HgPbS$_{2}$ (space group #115), at 2 GPa / N12 (remark: without LO-TO splitting) / highest optical phonon frequency at Γ: 268 cm-1
ordered ZrSi$_{1.5}$Ge$_{0.5}$C$_{2}$ (space group #119) / TM / calculated band gap E$_{g}$: 0.00 eV
TiSi (space group #194) / TM / V/N: 14.6 Å³ per atom
AlSiCN (space group P3m1), -0.8% uniaxial strain along [11-20] / DFT (LDA) / V/N: 10.2 Å³ per atom
Pb4SSe2Te (space group C2/m) / DFT (r2SCAN) / V/N: 30.0 Å³ per atom
ordered Mg$_{0.5}$Zn$_{0.5}$Zr$_{0.5}$Ti$_{0.5}$N$_{2}$ (space group #10) / DFT (LDA) / effective mass of electrons: 0.47 m_e
ZnV$_{2}$O$_{6}$ (space group #5) / PBEsol+DMFT / largest screened d-shell local moment in the paramagnetic phase: 0.049 μB / largest instantaneous d-shell moment m$_{inst}$: 1.468 μB
Be4Te3O (space group P-43m) / RPA@r2SCAN / ΔH$_{mix}$ relative to BeTe (F-43m) and BeO (F-43m): 428.3 meV/atom
AgAl$_{7}$ (space group #123) / DFT-PBEsol / lowest optical phonon frequency at Γ (imaginary shown as negative): 71.88 cm-1 / phonon-limited basal-plane resistivity at 300 K: 4.847 μΩ·cm / e-ph resistivity at 300 K (I ∥ c): 6.346 μΩ·cm / electron-phonon coupling constant λ: 0.490 / conduction-electron mean free path at 300 K: 12.67 nm
ordered PbS$_{0.4}$Se$_{0.6}$ (space group #71) / DFT-PBEsol / incompressibility: 56 GPa
Hf$_{2}$SnAs$_{3}$ (space group #115) / SCAN / enthalpy of formation: -0.63 eV per atom
PbSi$_{5}$C$_{2}$ (space group #38) / GFN1-xTB (tight binding) (remark: without LO-TO splitting) / highest optical phonon frequency at Γ: 683 cm-1
Mo$_{3}$S$_{2}$SeTe$_{3}$ (space group #8), at 6 GPa / HSE06+D3(BJ) / calculated band gap E$_{g}$: 0.61 eV
TiNi$_{2}$Ga (space group #123) / PET-OMat-S (machine-learned potential) / enthalpy of formation: -0.42 eV per atom; vs experimental value: TiNi2Ga (Fm-3m): formation enthalpy = -170 kJ/mol (give or take 0.023, by high-temperature direct reaction calorimetry)
Fr$_{2}$HfF$_{6}$ (space group #164) / DFT-PBEsol / effective mass of electrons: 0.41 m_e
Rb$_{2}$CaZnF$_{6}$ (space group #225) / hybrid DFT (HSE06) / enthalpy of formation: -3.13 eV per atom